First-principles data

Sc2TiBiO6 (R3); r2SCAN; computed band gap: 0.58 eV
GeSb4Se7 (P-3m1), +0.5% uniaxial strain along [1-100]; SCAN+rVV10; energy relative to the unstrained cell: 0.129 meV/atom; uniaxial stress, positive in tension: 0.369 GPa
CuCo2 (P-3m1); PBEsol; volume: 10.7 Å³ per atom
AlFe3Mn4 (Immm); PBEsol (remark: doubtful); formation energy: -0.06 eV per atom
TbSF (P4/nmm); SevenNet-0 (machine-learned potential); formation energy: -3.01 eV per atom
C8H12P4 (P-1); HSE06+D3; volume: 12.9 Å³ per atom
CoAg6 (R-3); PBEsol; elastic Debye temperature: 256.6 K
MnP-type MoAs (Pnma), [001]–[010] shear strain: +2.25%; PBEsol; density of states within about 0.2 eV of the Fermi level: 0.582 states/eV per atom; energy relative to the unstrained cell: 1.900 meV/atom; shear stress: 1.591 GPa
Fe3Ge (Pm-3m), -2% uniaxial strain along [001]; r2SCAN (remark: doubtful); volume: 12.4 Å³ per atom; vs expt.: unstrained Fe3Ge (P63/mmc): volume = 12.21 Å³/atom (diffraction)
Heusler GaCo2Fe, under biaxial strain of +0.8% in the (001) plane; PET-OMat-S (machine-learned potential); energy relative to the unstrained cell: 0.978 meV/atom; mean in-plane stress, positive in tension: 1.687 GPa
In2AuIrLi4 (P-6m2), in the unit cell of Mg4IrAuIn2; r2SCAN (remark: doubtful); density of states within about 0.2 eV of the Fermi level: 0.487 states/eV per atom
TiMgS3 (C2/c); PBEsol; electron effective mass: 1.95 electron masses